Calculated properties

We ran Boltzmann equation in r²SCAN+rVV10 on PbGe3Te4 (space group R3m) and found that its share of the lattice thermal conductivity that is tunnelling between modes at 300 K by the Boltzmann equation in r2SCAN is 9.51 %, its ratio of the lattice thermal conductivity in r2SCAN with dispersion forces at 300 K in the best direction to that in the worst is 1.14, its lattice thermal conductivity in r2SCAN with dispersion forces at 300 K in the worst direction is 1.40 W/(m K), its mean width of the phonons, as a share of their frequency, in r2SCAN with dispersion forces at 300 K is 2.7 % and its mean lattice thermal conductivity at 300 K by the Boltzmann equation in r2SCAN is 1.53 W/(m K).

When irarsite (IrAsS) (space group P213, no. 198) is calculated with r²SCAN, the theoretical band gap is 1.90 eV.

We ran BSE on r²SCAN on BaGe2O5 (space group Cmce, no. 64) and found that its linear dichroism of the O K edge is 2.74 Mb and its depth of the O K edge's first peak under the conduction band by the Bethe-Salpeter equation is -0.3 eV.

We ran HSE on defect chalcopyrite In2ZnTe4 and found that its theoretical least direct gap is 1.73 eV and its theoretical band gap with spin-orbit coupling is 1.42 eV. In the lab, it shows a smallest direct gap of 1.87 eV (reflectivity) and a band gap of 1.4 eV (roughly, a direct gap, at an unstated temperature, by optical absorption).

When hexagonal SnFe3 is calculated with r²SCAN, for the best-conducting or the mean polarisation (remark: above a zero of ε1 at 1.94 eV that is too damped to count), the energy of the lowest plasmon for the best-conducting or the mean polarisation is 16.40 eV.

We ran PBEsol+U+V on VTi2O5 (space group C2/c, no. 15) (element: V) and found that its mean U by linear response is 6.88 eV, its mean V to the ligands by linear response is 1.23 eV and its d share of the valence-band top by PBEsol+U+V is 74 %.

We ran Boltzmann equation in r²SCAN on Cd2Si2AsP3 (space group C2) and found that its share of the lattice thermal conductivity that is tunnelling between modes at 300 K by the Boltzmann equation in r2SCAN is 0.74 %, its ratio of the best direction's lattice thermal conductivity to the worst's at 300 K by the Boltzmann equation in r2SCAN is 1.09, its lattice thermal conductivity in its worst direction at 300 K by the Boltzmann equation in r2SCAN is 9.61 W/(m K), its mean width of the phonons, as a share of their frequency, at 300 K by the Boltzmann equation in r2SCAN is 0.94 % and its mean lattice thermal conductivity in r2SCAN at 300 K is 10.0 W/(m K).

When ZnCu2SiTe3S (space group Cm, no. 8) is calculated with HSE, the theoretical least direct gap is 1.30 eV and the theoretical band gap with spin-orbit coupling is 1.01 eV.

We ran r²SCAN on CrNaP2S6 (space group P21/c, no. 14) and found that its density is 2.38 g/cm³, its energy above competing phases is 12 meV/atom and its cohesive energy is 3.63 eV/atom.

When HfAgRbSe3 (space group P21/m, no. 11) is calculated with r²SCAN+rVV10, the shear modulus is 16 GPa and the Young's modulus is 41 GPa.

When ZnSO4 (space group Cmcm, no. 63) is calculated with r²SCAN+U, the volume is 11.1 Å³/atom. Experiment gives ZnSO4 (Pnma) a volume of 11.48 Å³/atom (diffraction).

When Pt6MnZr (space group P4/mmm, no. 123) is calculated with r²SCAN, the largest atomic moment is 4.20 μB, the magnetisation is 0.46 T, the size of the spin polarisation at Fermi level is 2 % and the lead of parallel spins over the best other order is 6 meV per magnetic atom.